Simulation summary

Formula; Symmetry; Functional; Remark; Result; observed
TiFeSi; P-62m; DFT (r2SCAN); -; "maximum on-site magnetic moment 2.00 μ_B; magnetisation μ0M 0.00 T; magnitude of the spin polarization at the Fermi level 0.00 %"; -
HgFe2O4; Fd-3m; hybrid DFT (HSE06); -; "maximum on-site magnetic moment 4.06 μ_B; magnetisation μ0M 0.00 T; min(E_non-FM) − EFM -18 meV per magnetic atom"; -
VMo2O6; P42/mnm; r²SCAN+U; -; "maximum on-site magnetic moment 1.14 μ_B; magnetisation μ0M 0.59 T; magnitude of the spin polarization at the Fermi level 100 %; min(E_non-FM) − EFM 17 meV per magnetic atom"; -
ordered Ba0.5Sr0.5Fe2O4; P-31m; r²SCAN+U; -; "maximum on-site magnetic moment 3.65 μ_B; magnetisation μ0M 0.00 T; min(E_non-FM) − EFM -322 meV per magnetic atom"; -
Mn3Fe3Ga2; Pmmm; DFT (r2SCAN); -; "maximum on-site magnetic moment 3.41 μ_B; magnetisation μ0M 0.00 T; magnitude of the spin polarization at the Fermi level 0.00 %; min(E_non-FM) − EFM -14 meV per magnetic atom"; -
Ti3Ir3Al2; R3m; DFT (PBEsol); -; "maximum on-site magnetic moment 1.17 μ_B; magnetisation μ0M 0.00 T; magnitude of the spin polarization at the Fermi level 0.00 %; min(E_non-FM) − EFM -26 meV per magnetic atom"; -
La2MoO5; P4/m; r²SCAN+U; -; "maximum on-site magnetic moment 0.83 μ_B; magnetisation μ0M 0.00 T; min(E_non-FM) − EFM -30 meV per magnetic atom"; -
Fe8Ir; I4/mmm; DFT (r2SCAN); -; "maximum on-site magnetic moment 2.88 μ_B; magnetisation μ0M 2.39 T; magnitude of the spin polarization at the Fermi level 53 %; min(E_non-FM) − EFM 262.4 meV per magnetic atom"; -
CoInGe; Pnma; DFT (r2SCAN); the magnetic order is undecided; "maximum on-site magnetic moment 0.30 μ_B; magnetisation μ0M 0.07 T; magnitude of the spin polarization at the Fermi level 6 %; min(E_non-FM) − EFM 1 meV per magnetic atom"; -
spinel Cu2GeO4; I41/amd; DFT (r2SCAN); -; "maximum on-site magnetic moment 0.67 μ_B; magnetisation μ0M 0.00 T; min(E_non-FM) − EFM -22 meV per magnetic atom"; ordered moment = 0.89 μB (for Cu, 2 K, neutron powder diffraction)
NdFeO3; Pnma; r²SCAN+U; 4f moments left out; "maximum on-site magnetic moment 3.93 μ_B; magnetisation μ0M 0.00 T; min(E_non-FM) − EFM -227 meV per magnetic atom"; ordered moment = 4.6 μB (orthorhombic perovskite, for Fe, neutron diffraction), saturation magnetisation = 0.00616 T (orthoferrite (perovskite), 298 K, weak net moment of canted antiferromagnet)
FeZrNbO6; P42nm; r²SCAN+U; -; "maximum on-site magnetic moment 4.04 μ_B; magnetisation μ0M 0.00 T; min(E_non-FM) − EFM -6 meV per magnetic atom"; -
MnFe2Co3; P4/mmm; DFT (r2SCAN); -; "maximum on-site magnetic moment 3.34 μ_B; magnetisation μ0M 2.37 T; magnitude of the spin polarization at the Fermi level 80 %; min(E_non-FM) − EFM 183 meV per magnetic atom"; -
Ti3Pd2; P4/mmm; DFT (r2SCAN); the magnetic order is undecided; "maximum on-site magnetic moment 0.68 μ_B; magnetisation μ0M 0.08 T; magnitude of the spin polarization at the Fermi level 2 %; min(E_non-FM) − EFM -7 meV per magnetic atom"; -
Fe3SnGe2; P6/mmm; DFT (r2SCAN); -; "maximum on-site magnetic moment 2.42 μ_B; magnetisation μ0M 0.00 T; magnitude of the spin polarization at the Fermi level 0.00 %; min(E_non-FM) − EFM -15 meV per magnetic atom"; -
PuRhB4; Cmmm; DFT (r2SCAN); -; "maximum on-site magnetic moment 4.33 μ_B; magnetisation μ0M 0.00 T; magnitude of the spin polarization at the Fermi level 0.00 %; min(E_non-FM) − EFM -53 meV per magnetic atom"; -
Sr3V2O7; I4/mmm; r²SCAN+U; -; "maximum on-site magnetic moment 0.76 μ_B; magnetisation μ0M 0.00 T; min(E_non-FM) − EFM -2.4 meV per magnetic atom"; -
K12Au5Bi; Immm; DFT (r2SCAN); the magnetic order is undecided; "maximum on-site magnetic moment 0.07 μ_B; magnetisation μ0M 0.02 T; magnitude of the spin polarization at the Fermi level 29 %"; -
LuVO3 perovskite; -; r²SCAN+U; -; "maximum on-site magnetic moment 1.52 μ_B; magnetisation μ0M 0.43 T; min(E_non-FM) − EFM 5 meV per magnetic atom"; ordered moment = 1.18 μB (distorted perovskite, for V, 4.2 K, neutron diffraction)
LaIr2O6; P-31m; DFT (r2SCAN); -; "maximum on-site magnetic moment 0.63 μ_B; magnetisation μ0M 0.00 T; min(E_non-FM) − EFM -7 meV per magnetic atom"; -
La2CoSi; R3m; DFT (r2SCAN); -; "maximum on-site magnetic moment 0.80 μ_B; magnetisation μ0M 0.00 T; magnitude of the spin polarization at the Fermi level 0.00 %; min(E_non-FM) − EFM -6 meV per magnetic atom"; -
MnCu4Sn; F-43m; DFT (r2SCAN); -; "maximum on-site magnetic moment 4.25 μ_B; magnetisation μ0M 0.00 T; magnitude of the spin polarization at the Fermi level 0.00 %; min(E_non-FM) − EFM -54 meV per magnetic atom"; ordered moment = 4.7 μB (for Mn, at 22 K, by neutron diffraction)
LaMn4Si2; Cmmm; DFT (r2SCAN); -; "maximum on-site magnetic moment 3.75 μ_B; magnetisation μ0M 0.00 T; magnitude of the spin polarization at the Fermi level 0.00 %"; -
Hf2Mn; Fd-3m; DFT (r2SCAN); -; "maximum on-site magnetic moment 3.02 μ_B; magnetisation μ0M 0.00 T; magnitude of the spin polarization at the Fermi level 0.00 %; min(E_non-FM) − EFM -119 meV per magnetic atom"; -
InRuO4; P21/c; DFT (r2SCAN); -; "maximum on-site magnetic moment 1.43 μ_B; magnetisation μ0M 0.00 T; min(E_non-FM) − EFM -129 meV per magnetic atom"; -
LaO(O2); Cmcm; r²SCAN+rVV10; -; "maximum on-site magnetic moment 0.33 μ_B; magnetisation μ0M 0.00 T; min(E_non-FM) − EFM -1 meV per magnetic atom"; -
CaCrF6; R-3; r²SCAN+U; the magnetic order is undecided; "maximum on-site magnetic moment 1.64 μ_B; magnetisation μ0M 0.20 T; min(E_non-FM) − EFM 0.0 meV per magnetic atom"; -
MgV2O2F6; P1; r²SCAN+U; the magnetic order is undecided; "maximum on-site magnetic moment 0.77 μ_B; magnetisation μ0M 0.16 T; min(E_non-FM) − EFM 0.0 meV per magnetic atom"; -
antipovite (Cu5O2(PO4)2); -; r²SCAN+U; -; "maximum on-site magnetic moment 0.70 μ_B; magnetisation μ0M 0.00 T; min(E_non-FM) − EFM -15.8 meV per magnetic atom"; -
Ti3VMo; P21/m; DFT (r2SCAN); -; "maximum on-site magnetic moment 1.64 μ_B; magnetisation μ0M 0.00 T; magnitude of the spin polarization at the Fermi level 0.00 %; min(E_non-FM) − EFM -57 meV per magnetic atom"; -
TiTa2Fe8Al; P3m1; DFT (r2SCAN); -; "maximum on-site magnetic moment 2.44 μ_B; magnetisation μ0M 1.12 T; magnitude of the spin polarization at the Fermi level 19 %; min(E_non-FM) − EFM 23 meV per magnetic atom"; -
Fe3Ir13; Im-3m; DFT (r2SCAN); the magnetic order is undecided; "maximum on-site magnetic moment 3.26 μ_B; magnetisation μ0M 0.17 T; magnitude of the spin polarization at the Fermi level 1 %; min(E_non-FM) − EFM -81 meV per magnetic atom"; -